Task: estimate the AM05 result for monoclinic Ag₂AuCuPd₂Sn₂ (space group Pm, monoclinic) ((1,1) superlattice) (remark: doubtful: it relaxed to a cell whose proportions differ from the given one's by over 8%).
Answer: enthalpy of formation -0.19 eV atom⁻¹

Q: What does DFT-r2SCAN give for tetragonal CPb₂Si (space group P4̄m2, tetragonal)?
A: The V/N is 24.2 Å³ per atom.

Task: estimate the DFT-PBE result for orthorhombic NiPtZn₂ (space group Pmmm, orthorhombic).
Answer: electronic density of states near the Fermi level (within about 0.4 eV) 0.310 states/eV per atom, isotropic shear modulus μ (Hill approximation) 63.11 GPa, E_Hill 167.2 GPa and highest phonon frequency at q = 0 for the cell used in the calculation 219.4 cm^-1

Q: What does PBE+D3(BJ) give for a sheet of InGaTe2 (two layers, turned 180°, Te over Te) (remark: doubtful)?
A: The CBM depth below vacuum is 3.94 eV.

Task: estimate the TPSS result for orthorhombic B₂CoFe (space group Pmn2₁, orthorhombic) (remark: doubtful: it includes the strain energy of another functional's geometry).
Answer: enthalpy of formation -0.39 eV atom⁻¹

Task: estimate the rVV10 result for calcite-type CCdO₃.
Answer: theoretical energy band gap 2.73 eV

Q: What does MACE-MPA-0 (machine-learned potential) give for triclinic O₆SSeSr₂ (space group P1̄, triclinic) ((2,2) superlattice)?
A: The V/N is 15.6 Å³ per atom.

Task: estimate the DFT-PBEsol result for hexagonal HfTi (space group P6̄m2, hexagonal) ((1,1) superlattice).
Answer: out-of-plane (c-axis) ρλ product 12.27 10⁻¹⁶ Ω m²

Q: What does MACE-MPA-0 (machine-learned potential) give for zincblende AlAs?
A: The V/N is 23.4 Å³ per atom.
In experiments on it, the volume is 22.67 Å³/atom (diffraction).

Q: What does DFT-r2SCAN give for orthorhombic Ag₂AsK₄P (space group Amm2, orthorhombic) ((1,1) superlattice)?
A: The m_h* (harmonic average over directions) is 1.855 m_0.

Q: What does DFT-PBE give for LiAg (space group R-3m) (1 + 1 superlattice)?
A: The V/N is 16.7 Å³ per atom.
As measured, LiAg (Pm-3m) has a volume of 15.90 Å³/atom (diffraction).

Task: estimate the DFT-PBEsol result for trigonal AsBGaN (space group P3m1, trigonal).
Answer: mass per unit volume 5.552 g/cm3, mean nearest-neighbor separation 1.798 Å, length of lattice vector a 3.269 Å, c 5.477 Å and average distance from B to the nearest atom 1.569 Å